{"compound": "Al2TeSe", "space_group": "R3m, no. 160", "system": "neutral Al interstitial, 52-atom cell, from the pure elements", "method": "PBE+D3(BJ)", "formation energy [eV]": 1.60}
{"compound": "Mg2CuAg3", "space_group": "R-3m, no. 166", "method": "LDA", "density of states within about 0.4 eV of the Fermi level [states/eV per atom]": 0.386}
{"compound": "IrCoSi2", "space_group": "P21, no. 4", "method": "revPBE", "calculated band gap [eV]": 0.00}
{"compound": "SiGe", "space_group": "P3m1, no. 156", "system": "(11-20) slab, 8.0 Å film, hydrogen-capped", "method": "PBE", "distance between the film's outermost nuclei other than H [Å]": 6.028, "shortest distance between two atoms other than H [Å]": 2.356}
{"compound": "NbSSe", "space_group": "P-3m1", "system": "sheet, 2 layers", "method": "PBE+D3(BJ)", "cleavage energy [J/m2]": 0.55}
{"compound": "SnSi4C5", "space_group": "R3m, no. 160", "method": "HSE06", "calculated widest gap near the Fermi level [eV]": 1.850, "calculated gap between filled and empty levels [eV]": 1.850}
{"compound": "AlGaF6", "space_group": "R-3", "method": "PBE", "shear modulus (Hill average) [GPa]": 49.55, "Young's modulus (Hill average) [GPa]": 102.4, "highest zone-centre vibration of the computed cell [cm⁻¹]": 653.7, "energy of mixing from GaF3 and AlF3 in the R-3c structure [meV/atom]": 6.000, "Poisson's ratio (Hill average)": 0.033, "longitudinal speed of sound in a polycrystal [km/s]": 5.333}
{"compound": "IrCo2Ga3", "space_group": "P4/mmm, no. 123", "system": "(110) slab, 6.2 Å film", "method": "PBEsol", "density of states within about 0.2 eV of the Fermi level [states/eV per atom]": 0.759, "spin polarisation near the Fermi level [%]": -25.37, "largest spin moment on one atom [μB]": 0.378}
{"compound": "germanium(IV) selenide", "system": "neutral Se-on-Ge antisite defect in a sheet, 36-atom cell", "method": "PBE", "ionization energy [eV]": 4.94}
{"compound": "alpha-zirconium", "method": "ADP (force field)", "volume [Å³/atom]": 23.1, "measured": "volume = 23.28 Å³/atom (diffraction)"}
{"compound": "SrAuSi3", "space_group": "I4mm, no. 107", "system": "substitutional Ge on the Si site (5-fold site), 1 in 15", "method": "r2SCAN", "density of states within about 0.4 eV of the Fermi level [states/eV per atom]": 0.249}
{"compound": "CaMnO3", "space_group": "Pnma", "system": "(100) surface, 8.0 Å film", "method": "r2SCAN", "remark": "not the ground state; doubtful: it includes the strain energy of another functional's geometry", "surface energy [J/m2]": 1.33}